First-principles data

Crystal  Space group  System  Theory  Calculated band-gap energy [eV]  expt.
Bi2Fr9Sb  Immm, orthorhombic  biaxial ε_∥ = -1.5%, (010) plane  HISS+SOC  0.00  -
Ni2PtCoSi4  Amm2, orthorhombic  Amm2-type order, 50% pairs of dissimilar atoms  SG4  0.00  -
anti-CdCl2-type Cs2O  R-3m  -1.5% biaxial strain in the (0001) plane  PBEsol  0.98  unstrained Cs2O (R-3m): band gap = 2.0 eV (approximate)
C12H16ZnN2S8  C2/m, monoclinic  -  LDA  1.07  -
TiSr3GeO7  I4mm, tetragonal  -  PBEsol  1.89  -
AgPd3AuNi  P-6m2, hexagonal  -  HSE06  0.00  -
zinc(II) sulfide  P63/mmc, hexagonal  -  HSE06  2.42  ZnS (phase not stated): band gap = 3.6 eV (bulk)
ramsdellite titania  Pnma, orthorhombic  uniaxial strain ε = -2.4% along [001]  HSE06  4.14  unstrained TiO2 (anatase, I41/amd): band gap = 3.2 eV (bulk)
strontium orthogermanate  Fddd, orthorhombic  -  HSE06  5.21  -
GaAu  Pnma, orthorhombic  -  LDA  0.00  band gap = 0 eV (a metal, no gap)
Bi4SnS7  Cm, monoclinic  uniaxial [100] strain of -4.5%, laterally clamped  HSE06  0.84  -
RhV3Ti2  R-3m, rhombohedral  -  AM05  0.00  -
FeMn3Nb4  Pmmm, orthorhombic  -  TM  0.00  -
Pd3Np  P63/mmc, hexagonal  -  LDA  0.00  -
Al5RhTi2  C2/m, monoclinic  -  HSE06  0.00  -
Hf3Sn  Pm-3m  -  PBEsol+SOC  0.00  -
Sc2Ca6O  Fm-3m, cubic  -  HISS  0.00  -
BiSnInAg3  R3, rhombohedral  shear strain of +1.5% between the [0001] and [1-100] directions  PBEsol  0.00  -
NiPdTi2Si4  Pm, monoclinic  uniaxial strain ε = -1.2% along [010]  HSE06  0.00  -
AuRbTeSe2  C2/c, monoclinic  in the CsAuTeSe2 lattice  HSE06  1.29  -
RuFeP4  P2/m  -1% biaxial strain in the (001) plane  B1WC  1.36  -
Co3IrNi2  P2/m  -  LDA  0.00  -
Sr3PtIn3Sn2  P-62m  +0.5% uniaxial strain along [0001]  PBEsol  0.00  -
ordered In0.5Ga0.5Se  P3m1, trigonal  -  LDA  0.32  -